Simulation summary

Sn4S7Se in R3m by GGA-PBE → bulk elastic modulus 37 GPa
W4MoN5 in P-6m2 by PET-MAD-S 1.6 (machine-learned potential) → mean atomic volume 10 Å3/atom
InGaSTe in Pmn21, +3% uniaxial strain along [100], other dimensions held by revPBE+D3(BJ) → orientationally averaged effective hole mass (harmonic average) 0.470 m0
Bi2RuFeO6 in R3, +3% uniaxial strain along [0001], other dimensions held by r²SCAN → net magnetic moment μ 0.4 μB/atom
NaH2As3O9 in P-1 by SevenNet-l3i5+D3(BJ) (machine-learned potential) → mean atomic volume 12 Å3/atom [experiment: volume = 11.56 Å³/atom (diffraction)]
Al2B3N5 in Cm, -4.5% biaxial strain in the (001) plane by HSE → calculated smallest direct gap 4.123 eV
CdZnSSe in R3m, +0.5% biaxial strain in the (0001) plane by GGA-PBEsol → unit cell dimension a 4.036 Å, lattice parameter c 20.05 Å, density 5.087 g/cm³, average nearest-neighbor distance 2.443 Å, minimum first-shell distance around Zn 2.417 Å, first-shell Zn bond distance (max.) 2.431 Å
InGaN2 in Pmn21, +1% uniaxial strain along [010] by MACE-MPA-0 (machine-learned potential) → E_strained − E_unstrained 0.820 meV per atom, uniaxial stress (tension positive) 1.932 GPa
NiAs-type chromium monotelluride, -3% biaxial strain in the (0001) plane, other dimensions held by GGA-PBEsol → N(E) within ~0.2 eV of EF 0.739 states/eV per atom, average vF 3.566 10⁵ m/s, spin polarization P close to the Fermi level 15.56 %, highest spin magnetic moment among all atomic sites 2.762 μ_B, E_strained − E_unstrained 18.14 meV per atom, average in-plane stress (tensile positive) -4.302 GPa [experiment: unstrained CrTe (NiAs type, P63/mmc): ordered moment = 2.45 μB (for Cr)]
InAlP2 in P-4m2 by GGA-PBEsol → calculated smallest direct gap 1.648 eV [experiment: Al0.5In0.5P (alloy, F-43m): smallest direct gap = 2.61 eV (film, 6e+17 carriers per cm³, p-type cladding layer in laser structure, photoreflectance)]
Cd4SnS6 in Cc by GGA-PBE → mean atomic volume 26 Å3/atom
K2PtC2 in P-3m1, +4.5% biaxial strain in the (11-20) plane by PET-OMat-S (machine-learned potential) (remark: without LO-TO splitting) → ω_max(Γ) 1696 cm^-1 [experiment: unstrained K2PtC2 (P-3m1): highest zone-centre phonon = 1840 cm⁻¹ (powder, Raman)]
HfTi2W3N6 in P3m1, +1% biaxial strain in the (0001) plane by GGA-PBE → N(E) within ~0.4 eV of EF 0.391 states/eV per atom
SnSiO4 in F-43m by mBJ → calculated smallest direct gap 5.207 eV
LaPdGa2 in Cmmm by GGA-PBE → enthalpy of formation -0.8 eV per atom
MgZn3O4 in P3m1 by GGA-PBE (remark: doubtful) → average ε∞ 4.431
RbSr3AsSe2 in P4/mmm, -2% biaxial strain in the (001) plane by r²SCAN → unit cell dimension a 6.369 Å, lattice parameter c 6.177 Å, density 3.851 g/cm³, average nearest-neighbor distance 3.102 Å, minimum first-shell distance around As 3.089 Å, first-shell As bond distance (max.) 3.185 Å
InAl2BP4 in P3m1, -0.75% uniaxial strain along [0001] by r²SCAN → E_strained − E_unstrained 0.733 meV per atom, uniaxial stress (tension positive) -1.560 GPa
In4O4SSe in Pmmm, +1% biaxial strain in the (001) plane by PET-MAD-S 1.6 (machine-learned potential) → mean atomic volume 18 Å3/atom
Ga2ScB3N6 in P3m1 by GGA-PBE → mean atomic volume 9 Å3/atom
In3AsSb2 in Imm2 by revPBE → enthalpy of formation -0.2 eV per atom
Ag3SI in R3 by GGA-PBE → θD from the mean sound velocity 141.9 K
Hf3Zr2C5 in C2/m, +0.8% uniaxial strain along [001] by WC → N(E) within ~0.2 eV of EF 0.147 states/eV per atom
CdZn3S3Se in Cm, +0.8% biaxial strain in the (001) plane by r²SCAN → lowest q = 0 optical phonon frequency ν_opt (minus sign if imaginary) 52.91 cm^-1, average ε∞ 5.632, polarization-averaged long-wavelength refractive index 2.373